Simulation summary

ordered ZnSe0.875S0.125 [F-43m]; r2SCAN; volume per atom: 22.3 A^3/atom
ordered Ga0.875Al0.125P [F-43m]; HSE06; volume per atom: 20.4 A^3/atom
C2H4B2O2 [C2/c]; r2SCAN+rVV10; volume per atom: 11.4 A^3/atom; vs lab value: volume 12.36 Å³/atom (diffraction)
hafnium telluride (HfTe4) [P4/mcc]; r2SCAN+rVV10; volume per atom: 31.3 A^3/atom